Computed values

HSE gives As1 Ba1 Rh2 in R-3m (at the lattice parameters of BaRh2Sb) a lowest zone-center optical phonon frequency (negative if imaginary) of 40.23 cm-1.

LDA predicts that C1 N3 Nb1 Ti3 in Pmm2 has a density of electronic states g(E) within roughly 0.2 eV on either side of the Fermi level of 0.390 states/eV per atom.

GGA-PBEsol gives wolframite-type magnesium tungstate in P2/c ((001)-plane biaxial strain: +1.6%, cell clamped out of plane) a calculated minimum vertical band gap of 3.430 eV. In the lab, unstrained MgWO4 (wolframite, monoclinic, P2/c) shows a band gap of 4.06 eV.

HISS gives As1 Ga1 In1 P1 in P3m1 a calculated minimum vertical band gap of 1.258 eV.

r²SCAN gives RbKZn2F6 in Fm-3m an enthalpy of formation of -2.84 eV per atom.

GGA-PBEsol gives As2 Ba1 Nb1 Ni1 in I-4m2 a room-temperature resistivity of 106.7 μΩ-cm.

MACE-MPA-0 (machine-learned potential) predicts that Al1 Ga3 Ge2 O8 in P1 has a polycrystalline transverse sound velocity of 2.530 km s⁻¹ and a Debye temperature (elastic) of 338.2 K.

r²SCAN predicts that BeMg2ZnS4 in P-42m has an enthalpy of formation of -1.34 eV per atom.

PBEsol+DMFT predicts that Ga3 Ir2 Ti3 in P-62m has a largest long-lived d-shell local moment in the paramagnetic state of 0.044 μB, a maximum instantaneous local moment of a d shell of 1.577 μB and a quasiparticle mass enhancement of 1.108.

OFR2 gives Au4 La1 Pd6 Sr1 in Immm a ΔE_mix vs. P6/mmm SrPd3Au2 and P6/mmm LaPd3Au2 of -6.059 meV/atom.

r²SCAN gives Br1 Cl3 Lu2 S4 Sc2 in Fmm2 a m_e* of 1.58 m0.

GGA-PBEsol predicts that Ga2 Mg3 O6 in R3m (-2.4% (0001) biaxial strain) has a lowest zone-center optical phonon frequency (negative if imaginary) of 58.46 cm-1, a mean high-frequency relative permittivity of 3.579, a long-wavelength index of refraction (isotropic average) of 1.892 and a birefringence Δn (n_e − n_o) of -0.038.

SOGGA predicts that cubic strontium ferrate(IV) has a density of electronic states g(E) within roughly 0.2 eV on either side of the Fermi level of 0.223 states/eV per atom, a spin polarization around the Fermi energy of -29.80 % and a largest local magnetic moment (spin contribution) of 2.783 μB. When it is measured, the ordered moment is 2.96 μB (cubic perovskite, single crystal, for Fe, 2 K, single-crystal neutron diffraction).

PET-MAD-S 1.6 (machine-learned potential) gives fcc silver (+3% (111) biaxial strain) a mean atomic volume of 18.1 Å³/atom. When unstrained Ag (Fm-3m) is measured, the volume is 17.05 Å³/atom (293 K, diffraction).

GGA-PBEsol gives HfTaPt10 in C2/m (-2% biaxial strain in the (001) plane) a lowest zone-center optical phonon frequency (negative if imaginary) of 74.45 cm-1.

PET-OMat-S (machine-learned potential) gives MgAgAs-type TiPtGe (-1.6% (001) biaxial strain) a lowest zone-center optical phonon frequency (negative if imaginary) of 190.8 cm-1.

GGA-PBEsol gives Ag1 Pd2 Sn1 in P4/mmm (at the lattice parameters of Au2AgSn) a density of electronic states g(E) within roughly 0.2 eV on either side of the Fermi level of 0.422 states/eV per atom.

GGA-PBEsol gives Ge7 Pb1 Si1 Sn1 in Cm an enthalpy of formation of 0.10 eV per atom.

DD-r2SCANH gives barium hexafluoroplumbate in R-3m a calculated energy band gap of 7.95 eV.

GGA-PBEsol predicts that Cu2 Pt1 Rh1 in Cmmm has a Hill-averaged Poisson ratio of 0.361, a polycrystalline longitudinal elastic wave velocity v_l of 4.807 km s⁻¹, a polycrystalline transverse sound velocity of 2.240 km s⁻¹ and a Debye temperature (elastic) of 319.9 K.

HSE06+BSE predicts that double perovskite Ba2ScTaO6 has a lowest direct exciton binding energy of 0.606 eV and an index of refraction n at a wavelength of 589 nm accounting for electron-hole attraction of 2.204.

r²SCAN predicts that half-Heusler ScPtSb (-2% (110) biaxial strain) (remark: without LO-TO splitting) has a highest optical phonon frequency at Γ of 248 cm-1.

PET-MAD-S 1.6 (machine-learned potential) predicts that lithium tetraiodoaluminate in I-4 (remark: without LO-TO splitting) has a highest optical phonon frequency at Γ of 333 cm-1.

r2SCAN+D3(BJ)-ATM predicts that Hf1 La1 O6 Ta1 in P42nm has a calculated minimum vertical band gap of 3.864 eV.

HISS gives As1 Au2 Na4 P1 in Amm2 a polycrystalline transverse sound velocity of 1.692 km s⁻¹ and a Debye temperature (elastic) of 199.8 K.

GGA-PBEsol predicts that CdHfO3 in R-3 (+2.4% biaxial strain in the (10-10) plane, other dimensions held) (remark: without LO-TO splitting) has a highest optical phonon frequency at Γ of 611 cm-1.

GGA-PBEsol predicts that Ru1 Sn2 in I4/mcm (remark: without LO-TO splitting) has a highest optical phonon frequency at Γ of 235 cm-1.

r²SCAN predicts that As2 Ba2 Mn1 O2 Zn2 in I4/mmm (-1% (001) biaxial strain) has a lowest zone-center optical phonon frequency (negative if imaginary) of 63.54 cm-1.

r²SCAN predicts that Cu5 Sn1 in C2/m has a lowest zone-center optical phonon frequency (negative if imaginary) of 85.35 cm-1.

M11-L gives Ru1 Si1 Ti1 in P-62m (at the lattice parameters of TiCoSi) a density of electronic states g(E) within roughly 0.2 eV on either side of the Fermi level of 0.480 states/eV per atom.

r²SCAN predicts that Au4 Ba1 Pt1 in Cmmm has a mean atomic volume of 21.5 Å³/atom.

LDA gives KNa2AuO2 in Pnnm a calculated energy band gap of 2.17 eV.